DFT results

Formula; Space group; Case; experimental value; Theory; Remark; Result
HoCr₆Ge₄C; #166; -; -; r²SCAN; -; mean atomic volume 15 Å^3/atom
CrVO4-type indium phosphate; -; -; -; r²SCAN; -; heat of formation -2.3 eV atom⁻¹
HfZrON2; Ibca; -; -; r²SCAN; -; heat of formation -2.4 eV atom⁻¹
In3AsS3; Cm; (310) surface; -; r2SCAN+rVV10; -; surface energy γ 0.6 J/m²
Sr3CaO4; Pm-3m; -; -; r²SCAN; -; ε(0) 39
InZrS₃; #164; -; -; rev-vdW-DF2; -; mean atomic volume 24 Å^3/atom
Co₂AlRh₃S₈; #160; -; -; HSE; -; calculated Eg^dir 1.00 eV
SrAlGeO₃(BO₃); #147; -; -; PBE0; -; calculated band-gap energy 6.5 eV
Li5Ir4F; R-3m; -; -; r2SCAN+rVV10; -; "mass per unit volume 11.37 g/cm³; formation energy with respect to competing phases 31 meV/atom; cohesive energy (E_coh) 4.73 eV atom⁻¹; DOS(EF) 0.47 per eV per atom"
Li₂PdSi; #216; -; -; a learned potential, on a structure that the potential relaxed and DFT didn't; -; "volume of the MLFF-optimized structure without DFT optimization 12.68 Å^3/atom; ΔEf with both energy and relaxation from an ML potential instead of DFT -0.523 eV atom⁻¹; machine-learned force field energy above the hull of competing phases (MLFF-optimised geometry, not optimised by DFT) 3 meV/atom"
Ba₄Zn₄Sn₁₈Ge; #217; -; -; r²SCAN; -; heat of formation -0.3 eV atom⁻¹
Mg₂Si₅O₁₂; #13; -; -; r²SCAN; without LO-TO splitting; maximum zone-center phonon frequency (no LO-TO splitting) 1196 cm^-1
Hf₁₄Zr₂C₉; #156; -; -; GGA-PBEsol; -; heat of formation -0.7 eV atom⁻¹
wurtzite boron arsenide; -; -; BAs (zinc blende, F-43m): highest zone-centre phonon = 698 cm⁻¹ (single crystal, 294 K, Raman spectroscopy); HSE; -; "absolute Raman efficiency of the dominant line above 50 cm⁻¹ at the HSE06 level 1104.9 10⁻⁹ per cm and steradian; HSE06-calculated total Raman efficiency S_tot for shifts above 50 cm⁻¹ without LO lines 2259.0 10⁻⁹ per cm and steradian; strongest-peak-to-total Raman area ratio A_peak/A_total (HSE06) 49 %; HSE06 maximum zone-center phonon frequency without the non-analytical term correction 723 cm^-1"
(10-12) Ba₃HfTa₂S₉ surface; #194; -; -; r²SCAN; perhaps lowered by a distortion; surface energy γ 0.6 J/m²
Li₂Sr₅Ca₁₀Si₄S₁₈; #166; -; -; r2SCAN+rVV10; -; incompressibility 59 GPa